First-principles data

## orthorhombic CaPb₂Si₂Zr in Imm2
PET-OMat-S (machine-learned potential) results
lowest optical phonon frequency at Γ (imaginary shown as negative): -31.38 cm-1

## tetragonal Cl₂F₄K₂Re in P4/mmm, at 3 GPa
SevenNet-l3i5 (machine-learned potential) results
mean atomic volume: 19 Å³/atom

## monoclinic B₇N₈Sb in Cm, +1.5% uniaxial strain along [010], other dimensions held
GFN1-xTB (tight binding) results
calculated Eg (direct): 1.683 eV

## tetragonal Ba₂FeO₆V in P4/mmm
DFT (LDA) results
DOS near EF (about ±0.2 eV): 0.251 states/eV per atom
spin polarisation in the vicinity of the Fermi level: -31.17 %
largest local spin magnetic moment μ_spin: 2.861 μ_B

## In2GaSb3 in P3m1
DFT-PBE results
bulk elastic modulus: 39 GPa

## Ga4As3P in P-43m
WC results
bulk elastic modulus: 71 GPa

## Pb5Ge2Si5 in P3m1
DFT (LDA) results
DOS near EF (about ±0.4 eV): 0.348 states/eV per atom

## tetragonal InLaPbRh₂ in I4mm
LAK results
DOS near EF (about ±0.2 eV): 0.511 states/eV per atom

## rhombohedral Li₂NbO₆Ta in R3, at 10 GPa
revPBE results
hole conductivity effective mass (directional harmonic mean): 1.678 m_e

## pyrite-type ruthenium(IV) sulfide in Pa-3, -4.5% uniaxial strain along [111]
PET-OMAD-S (machine-learned potential) results
mean atomic volume: 14 Å³/atom
observed: unstrained RuS2 (Pa-3): volume = 14.72 Å³/atom (diffraction)

## rhombohedral N₄Nb₂TiZr in R3m, -1% biaxial strain in the (0001) plane
DFT-r2SCAN results
mean atomic volume: 11 Å³/atom

## TlPbI3 in Pm-3m
DFT-PBEsol results
calculated Eg (direct): 1.354 eV
observed: TlPbI3 (Cmcm): band gap = 2.25 eV (single crystal)